Computed values

rhombohedral InGaSeTe (space group No. 160) by PBE+D3(BJ) => lowest zone-center optical phonon frequency (negative if imaginary) 40.78 cm-1
rhombohedral TaS2 (tantalum(IV) sulfide) (space group No. 166) by PBEsol (remark: doubtful: it includes the strain energy of another functional's geometry) => enthalpy of formation -1.10 eV per atom; vs observed: TaS2 (hexagonal): formation enthalpy -354 kJ/mol (298 K)
alpha-quartz SiO2 (space group P3121), (0001) surface, 10.9 Å film by r2SCAN+rVV10 => ionisation energy 8.69 eV; vs observed: SiO2 (amorphous): ionisation energy 9.4 eV
tetragonal KAlF4 (potassium aluminum tetrafluoride) (space group No. 119), substitutional lead impurity at the potassium site (Pb_K), 1 of 8 replaced by r2SCAN+rVV10 => total magnetization of the cell 1 Bohr magnetons, maximum local spin moment 0.249 Bohr magnetons
La2ScLuO6 (space group Pm) by HSE06 => calculated bandgap energy 5.25 eV
orthorhombic GaAs (gallium(III) arsenide) (space group No. 36) by GFN1-xTB (tight binding) => cell volume per atom 24.1 Å³ per atom; vs observed: GaAs (F-43m): volume 22.59 Å³/atom (diffraction)
MoN (space group P63/mmc), V substituting for Mo (site 2 of 2), 1 in 16 by WC => D(E) averaged from about 0.4 eV below to about 0.4 eV above EF 0.419 states/eV per atom
Ru4Co2Cu2Al7 (space group Cm) by SevenNet-l3i5 (machine-learned potential) => Hill-averaged shear modulus GH 53.42 GPa, modulus of elasticity (Hill average) 145.1 GPa, polycrystalline Poisson's ratio ν (Hill average) 0.358
Ru (ruthenium metal), (10-10) slab, with a thickness of about 9 Å by LDA => lattice parameter along the a axis 2.676 Å, cell parameter along the b axis 4.220 Å, mean nearest-neighbor separation 2.584 Å, separation of the outermost nuclei along the surface normal 7.505 Å
hexagonal BaSrTi2Te6 (space group No. 187) by LDA (remark: doubtful: it includes the strain energy of another functional's geometry) => E_mix (ref. BaTiTe3 and SrTiTe3, both P63/mmc) 1.200 meV atom⁻¹
rhombohedral InS (indium(II) sulfide) (space group No. 160) by HSE06@PBE => calculated minimum vertical band gap 1.322 eV; vs observed: InS (β, orthorhombic): smallest direct gap 2.58 eV
rhombohedral WSSe (space group No. 160), 2D form, 2-layer by PET-OMat-S+D3(BJ) (machine-learned potential) => cleavage energy Ecl 0.57 J m⁻²
monoclinic GaAlSe3 (space group No. 8) by rev-vdW-DF2 => calculated bandgap energy 0.69 eV
Ba2LaCu2TaO8 (space group P4/mmm), neutral H interstitial, 28-atom cell, from the pure elements by PET-OMAD-S (machine-learned potential) => defect formation energy 2.89 eV
lonsdaleite (carbon) (space group No. 194), (10-10) slab, hydrogen-terminated film, 8.7 Å thick by vdW-DF => ionisation energy 3.53 eV
rhombohedral TiSnTaS6 (space group No. 146), 2D form, 2-layer by rev-vdW-DF2 => D(E) averaged from about 0.2 eV below to about 0.2 eV above EF 0.205 states/eV per atom
(001)-oriented monoclinic GeSiN2O surface (space group No. 4), 14.4 Å thick by MACE-MPA-0 (machine-learned potential) => surface energy per unit area 1.41 J m⁻²
trigonal HgZn5S3Se3 (space group No. 156), substitutional magnesium impurity at the zinc site (Mg_Zn) (site 1 of 5), 1 of 15 replaced by PBEsol => energy of substitution -0.96 eV
MgCuSn (space group F-43m), (110) surface, 10.9 Å film by PET-MAD-S 1.6 (machine-learned potential) => surface energy per unit area 1.07 J m⁻²
SrSnMoO6 (space group P312), neutral Sn interstitial, 27-atom cell by PBEsol => greatest distance moved by any host atom 2.621 Å
breithauptite (NiSb) (space group P63/mmc), (10-10) surface, 13.7 Å film by PBEsol => calculated bandgap energy 0.00 eV
orthorhombic TiP2S6 (space group No. 43), neutral vacant sulfur site (Vac_S) (site 2 of 3), 36-atom cell, μi = μi(pure element) by PBEsol => defect formation energy 1.34 eV
CsO2 (space group I4/mmm), neutral O vacancy, under -2% of biaxial strain in the (001) plane, 24-atom cell by PBEsol => average outward movement of the atoms coordinating the defect site -0.634 Å, greatest distance moved by any host atom 0.634 Å
Si4C3Ge (space group Amm2), As substituting for Ge, 1 in 4 by PET-OMAD-S (machine-learned potential) => energy of substitution -0.33 eV
(010)-oriented monoclinic InGaN2 surface (space group No. 8), 6.7 Å thick by PBEsol => ionisation energy 5.55 eV
monoclinic HfZrTi2Si8 (space group No. 8), neutral titanium-on-silicon antisite defect (Ti_Si) (site 2 of 6), 24-atom cell, μi = μi(pure element) by r2SCAN+SOC (remark: doubtful: it includes the strain energy of another functional's geometry) => defect formation energy -0.26 eV
monoclinic HfZr2TiSe8 (space group No. 10), 2D form, 2-layer by r2SCAN+rVV10 => calculated minimum vertical band gap 0.377 eV
tetragonal BaSr3Al2Nb2O12 (space group No. 107) by PBEsol => highest Gamma-point phonon wavenumber of the calculated cell 919.0 cm-1
monoclinic SnPtS2Se2 (space group No. 10), 2D form, 2-layer by PBE0@PBE => calculated minimum vertical band gap 2.387 eV
orthorhombic Zn3CdS3Se (space group No. 38) by Stillinger-Weber (force field) => cell volume per atom 21.8 Å³ per atom
GaAl2AsP2 (space group Imm2) by PBE+D3 => incompressibility 79 GPa
monoclinic PtPdSe2S2 (space group No. 14) by rev-vdW-DF2 => lattice parameter along the a axis 5.726 Å, cell parameter along the b axis 7.911 Å, c-axis length 5.586 Å